DFT results

DFT (PBE) gives Ru<sub>4</sub>Rh [P6<sub>3</sub>/mmc, no. 194] an a-axis lattice constant of 2.722 Å and a unit-cell edge length c of 21.53 Å.

DFT (PBEsol) gives Cd<sub>4</sub>Se<sub>3</sub>S [P-43m, no. 215] a cell volume per atom of 27.3 Å^3/atom.

DFT (PBEsol) gives WTaGeSi<sub>3</sub> [P4mm, no. 99] an a-axis lattice constant of 3.254 Å, a unit-cell edge length c of 8.078 Å, a mass density of 10.13 g/cm^3, an avg. NN distance r<sub>NN</sub> of 2.642 Å and an average distance between W and its 10 nearest neighbours of 2.667 Å.

HSE06@PBE predicts that Ge<sub>2</sub>SeS [Pmc2<sub>1</sub>, no. 26] has a theoretical band gap of 1.49 eV. As measured, Ge2SeS (alloy, Pnma) has a band gap of 1.38 eV (polarised absorption and photoreflectance).